We ran PBE on La3Si2 in #127 ((110) plane strained biaxially by -1.5%) and found that its cell volume per atom is 28 Å³/atom.
We ran r2SCAN on HfTi4C2N3 in R3m (+1% biaxial strain in the (0001) plane) and found that its cell volume per atom is 10 Å³/atom.
When Ga3In9S5Se6Te in #157 is calculated with PET-OMAD-S+D3(BJ) (machine-learned potential), the cell volume per atom is 26 Å³/atom.
When NbP in Fm-3m is calculated with PBEsol, the cell volume per atom is 16 Å³/atom.
As measured, HfN (Fm-3m) has a volume of 11.53 Å³/atom (diffraction). When delta-hafnium(III) nitride is calculated with r2SCAN, the cell volume per atom is 12 Å³/atom.
In the lab, unstrained GaTh (Pnma) shows a volume of 25.58 Å³/atom (diffraction). When GaTh in #62 (-0.75% strain applied along the [001] axis) is calculated with PBEsol, the cell volume per atom is 25 Å³/atom.
Measurements on unstrained SiO2 (P6222) find a volume of 13.23 Å³/atom (diffraction). When high quartz (silicon(IV) oxide) ((11-20) plane strained biaxially by +1.5%) is calculated with PBE, the cell volume per atom is 14 Å³/atom.
We ran PET-OMat-S (machine-learned potential) on AgAl2Cu5 in #166 and found that its cell volume per atom is 13 Å³/atom.